[GGA-PBEsol] SrCaZr2O6 (No. 105): magnetic moment = 0.00 μB/atom
[r²SCAN] CaYRu4Si4 (No. 123): mass density = 6.41 g/cm³, ΔE vs. competing phases = 8 meV per atom, E_coh = 5.88 eV per atom, density of states at the Fermi level = 0.49 per eV per atom
[Boltzmann equation in PET-MAD, on a structure that the potential relaxed and DFT didn't] KBeB3N4 (No. 194), temperature: 300: ratio of coherences' conductivity κC to total lattice thermal conductivity at 300 K (Boltzmann equation, machine-learned force field) = 1 %, τ_4ph⁻¹/τ_tot⁻¹ for heat-carrying phonons at T = 300 K (machine-learned potential, Boltzmann equation) = 12 %, mean free path above which phonons carry half of the heat at 300 K (Boltzmann transport, machine-learned potential) = 17.4 nm
[r2SCAN+rVV10] NaWO2N (I4cm): cell volume per atom = 11.8 A^3/atom
[r²SCAN] ThTl3 (No. 221): mass density = 12.65 g/cm³, ΔE vs. competing phases = -59 meV per atom, E_coh = 3.28 eV per atom, density of states at the Fermi level = 0.65 per eV per atom; vs expt.: density 13.11 g/cm³ (L12, 298 K, X-ray powder diffraction)
[r²SCAN] calcium metasilicate (CaSiO3) (No. 140) (remark: without LO-TO splitting): ω_max(Γ) = 916 cm⁻¹
[r2SCAN+rVV10] In2HSe3I (Cm): E_f = -0.45 eV per atom
[r²SCAN] BaBe2(PO4)2 (No. 14): mass density = 3.55 g/cm³, ΔE vs. competing phases = -59 meV per atom, E_coh = 5.94 eV per atom; vs expt.: BaBe2(PO4)2 (minjiangite, P6/mmm): density 3.49 g/cm³ (single crystal, calculated from X-ray cell)
[r2SCAN+rVV10] ζ-V2O5 (C2/m) (remark: without LO-TO splitting): ω_max(Γ) = 1129 cm⁻¹; vs expt.: V2O5 (Pmmn): highest zone-centre phonon 992 cm⁻¹ (Raman spectroscopy)
[r²SCAN] Sr2SnB6S12 (No. 9): E_f = -0.88 eV per atom
[r²SCAN] BaSn2Te2S (No. 44): mass density = 5.51 g/cm³, ΔE vs. competing phases = 57 meV per atom, E_coh = 3.61 eV per atom
[r2SCAN+rVV10] BiTeBr (Pnma): magnetic moment = 0.00 μB/atom
[the Bethe-Salpeter equation (on r2SCAN's bands)] MgTi2O2(PO4)2 (No. 2), gap: G0W0: lowest singlet exciton binding energy from the Bethe–Salpeter equation = 1.420 eV, E(first bright exciton) − E(S1) = 422 meV, energy of the first non-dark singlet exciton relative to the lowest singlet = 0.000 meV, total oscillator strength per unit volume of the lowest-energy bright exciton = 2.08 per nm³, f_osc (first bright exciton, optimal polarization) = 6.3 per nm³, exciton singlet–triplet splitting = 40.0 meV
[r2SCAN+rVV10] Pb4Bi (No. 166): computed bandgap = 0.00 eV
[GGA-PBEsol] KMoO3F (Pnma): magnetic moment = 0.00 μB/atom
[r2SCAN+rVV10] MoSi2P4 (No. 194): mass density = 3.52 g/cm³, ΔE vs. competing phases = -6 meV per atom, E_coh = 4.61 eV per atom
[GGA-PBEsol] Ni3InSnS2 (R-3m): λep⟨(ħω)²⟩ = 159 meV², Allen–Dynes logarithmic average frequency = 15.8 meV
[r²SCAN] ScAl2N3 (No. 36): E_f = -1.70 eV per atom
[r2SCAN+rVV10] Rb2AgAsCl6 (No. 87): magnetic moment = 0.00 μB/atom
[HSE] ordered In0.25Al0.75Sb (No. 121): computed bandgap = 1.63 eV
[r²SCAN] La2HgThO6 (P63/mmc): cell volume per atom = 17.5 A^3/atom
[r²SCAN] ordered MgIn0.5Ga0.5 (No. 123): spectral width of the hyperbolic region = 0.00 eV, CIELAB L* = 91, lowest principal plasma energy = 8.92 eV
[rev-vdW-DF2] ordered GeBr0.5Cl3.5 (No. 6): E_f = -0.97 eV per atom
[r2SCAN+rVV10] K2HgTe2 (I4/mmm): cell volume per atom = 44.5 A^3/atom
[HSE] vuagnatite (CaAlSiO4(OH)): computed bandgap = 7.35 eV
[r2SCAN+rVV10] KSnP (P63mc): mass density = 3.60 g/cm³, ΔE vs. competing phases = -43 meV per atom, E_coh = 3.11 eV per atom
[r²SCAN] svyatoslavite (CAS2): magnetic moment = 0.00 μB/atom
[r²SCAN] LiCu2Br3 (No. 44): ε_static (polaron model input) = 6.0
[Boltzmann equation in r2SCAN] Na5PrW4O16 (No. 88), temperature: 300: lattice thermal conductivity anisotropy ratio κ_max/κ_min at 300 K (BTE, r2SCAN) = 1.22, mode-averaged phonon linewidth normalized by frequency at 300 K with the r2SCAN meta-GGA = 5.6 %, off-diagonal share of κ_lat at 300 K with the r2SCAN meta-GGA = 59 %
[r2SCAN+rVV10] Ba2ZnAs2 (No. 72): computed Kane energy at the minimum direct band gap = 1.02 eV
[GGA-PBEsol] LuCoIn5 (No. 123): lowest principal resistivity ρ_min at 300 K (phonon scattering only) = 11.74 μΩ cm, resistivity anisotropy ρ_max/ρ_min = 1.72, phonon-limited electrical resistivity at 77 K from the Ziman formula = 2.61 μΩ cm, temperature coefficient of the phonon-limited resistivity at 300 K = 0.35 % per K, Drude relaxation time at 300 K = 17.5 fs, plasma frequency (PBEsol) = 4.53 eV
[r2SCAN+rVV10, averaged at 300 K] Lu3Al5C6 (P31m): avg. mh* = 0.59 mₑ